Simulation summary

EuRu$_2$As$_2$ (I4/mmm) by r2SCAN => J$_s$ 0.86 T, spin polarisation P(E$_F$) 32 % [measured: saturation moment per atom = 1.352 μB (polycrystal, 2 K, SQUID magnetometry in 10 kOe)]